| Crystal | Symmetry | System | Method | Remark | Atomic volume [Å³ per atom] | observed |
|---|---|---|---|---|---|---|
| W2TiSnS8 | P-6m2 | - | rev-vdW-DF2 | - | 19 | - |
| Al<sub>2</sub>TeSe | #160 | - | r²SCAN+D3(BJ) | - | 28 | - |
| Li<sub>2</sub>InSb | #123 | ε<sub>biax</sub> = +2.4% in the (001) plane | DFT-PBEsol | doubtful: the k-mesh, or the interpolation on it, may be too coarse | 20 | - |
| NaSr<sub>2</sub>SiI | #99 | under uniaxial strain of +1% in the [001] direction | PET-OMat-S (machine-learned potential) | - | 44 | - |
| GaAlSb<sub>2</sub> | #6 | - | CHGNet 0.3.0 (machine-learned potential) | - | 30 | - |
| ZnLa<sub>2</sub>P<sub>2</sub>Te | #187 | ε<sub>biax</sub> = -0.75% in the (0001) plane | PET-MAD-S 1.6 (machine-learned potential) | - | 33 | - |
| B2 ruthenium aluminide | - | under uniaxial strain of -1.6% in the [001] direction | r²SCAN+rVV10 | - | 13 | unstrained RuAl (Pm-3m): volume = 13.39 Å³/atom (diffraction) |
| RuNiSi<sub>4</sub> | #123 | - | PET-OMat-S (machine-learned potential) | - | 14 | - |
| In<sub>2</sub>GaP<sub>2</sub>Sb | #156 | - | SevenNet-l3i5 (machine-learned potential) | - | 28 | - |
| In<sub>4</sub>TeSe<sub>2</sub>S | #156 | - | PBEsol+D3 | - | 29 | - |
| PbZnS<sub>2</sub> | #166 | - | SevenNet-l3i5 (machine-learned potential) | - | 21 | - |
| K<sub>5</sub>NaSe<sub>3</sub> | #189 | - | PET-MAD-S 1.6+D3(BJ) (machine-learned potential) | - | 34 | - |
| Rb<sub>3</sub>Cl<sub>2</sub>Br | #187 | under uniaxial strain of -1.2% in the [0001] direction | DFT-PBE | - | 39 | - |
| gallium arsenide (GaAs) | #194 | external pressure of 12 GPa | PBE+D3(BJ) | - | 17 | GaAs (F-43m) at ambient pressure: volume = 22.59 Å³/atom (diffraction) |
| CdZnSSe | #160 | - | PET-OMAD-S (machine-learned potential) | - | 23 | - |
| zirconium diselenide (ZrSe<sub>2</sub>) | #141 | - | GFN1-xTB (tight binding) | - | 26 | - |
| β-quartz silica | - | - | SevenNet-0 (machine-learned potential) | - | 14 | volume = 13.23 Å³/atom (diffraction) |
| rock-salt lithium bromide | - | external pressure of 5 GPa | DFT-PBEsol | - | 17 | LiBr (Fm-3m) at ambient pressure: volume = 20.81 Å³/atom (diffraction) |
| silicon carbide (SiC) | #51 | external pressure of 2 GPa | RPBE | - | 11 | SiC (R3m) at ambient pressure: volume = 10.33 Å³/atom (diffraction) |
| Na2TaNO6 | R32 | - | DFT-PBEsol | - | 14 | - |
| aluminum antimonide (AlSb) | #216 | - | DFT (LDA) | - | 28 | volume = 28.86 Å³/atom (diffraction) |
| HfTa3Si4 | Pmm2 | - | DFT-PBE | - | 16 | - |
| Nb<sub>2</sub>Mo<sub>4</sub>Co<sub>7</sub> | #160 | - | DFT-r2SCAN | doubtful | 13 | - |
| Li<sub>2</sub>AgSn | #216 | external pressure of 20 GPa | DFT-PBEsol | - | 14 | Li2AgSn (F-43m) at ambient pressure: volume = 17.58 Å³/atom (diffraction) |
| RuOS | #31 | ε<sub>biax</sub> = +1.6% in the (001) plane | DFT-PBE | - | 13 | - |
| CdGa2Se4 | Aem2 | - | DFT-PBE | - | 27 | CdGa2Se4 (I-4): volume = 25.28 Å³/atom (diffraction) |
| ScSi3 | Pm-3m | - | optB86b-vdW | - | 16 | - |
| Mg<sub>5</sub>LaY<sub>4</sub> | #123 | under uniaxial strain of -0.5% in the [100] direction | DFT-PBE | - | 28 | - |
| Ta3VO10 | Pm | - | DFT (LDA) | - | 13 | - |
| rhombohedral antimony | - | - | DFT-PBE | - | 32 | volume = 30.21 Å³/atom (299 K, diffraction) |
| double perovskite Ba<sub>2</sub>CaIrO<sub>6</sub> | - | under uniaxial strain of +1.6% in the [001] direction | PET-OMat-S (machine-learned potential) | not the ground state | 15 | unstrained Ba2CaIrO6 (Fm-3m): volume = 14.63 Å³/atom (298 K, diffraction) |
| Ag<sub>3</sub>Sb | #25 | ε<sub>biax</sub> = +1.5% in the (001) plane | PET-OMAD-S (machine-learned potential) | - | 19 | unstrained Ag3Sb (Pmm2): volume = 18.69 Å³/atom (diffraction) |